We ran optB86b-vdW on D024 ZrPd3 (space group P63/mmc) and found that its average volume per atom is 16 A^3/atom. When it is measured, the volume is 15.74 Å³/atom (diffraction).

When GdRh2Si2 (space group I4/mmm) is calculated with GGA-PBE, the average volume per atom is 17 A^3/atom.

When C15 LaPt2 (space group Fd-3m) is calculated with GGA-PBEsol, the average volume per atom is 19 A^3/atom. When it is measured, the volume is 19.63 Å³/atom (diffraction).

We ran GGA-PBE on C15 ZrCo2 (space group Fd-3m) and found that its average volume per atom is 14 A^3/atom. In experiments on it, the volume is 13.89 Å³/atom (diffraction).

We ran BEEF-vdW on Na2Ti3O7 (space group P21/m) and found that its average volume per atom is 12 A^3/atom. Experimentally, it has a volume of 12.16 Å³/atom (diffraction).

When SeO2 (space group P42/mbc) is calculated with HSE06+D3, the average volume per atom is 14 A^3/atom. Experiment gives it a volume of 14.75 Å³/atom (286 K, diffraction).

When ErAu2 (space group I4/mmm) is calculated with LAK, the average volume per atom is 22 A^3/atom. As measured, it has a volume of 19.94 Å³/atom (diffraction).

We ran GGA-PBEsol on orthorhombic PdSe2 (space group Pbca) and found that its average volume per atom is 19 A^3/atom. Experimentally, PdSe2 (Pbca) has a volume of 21.20 Å³/atom (diffraction).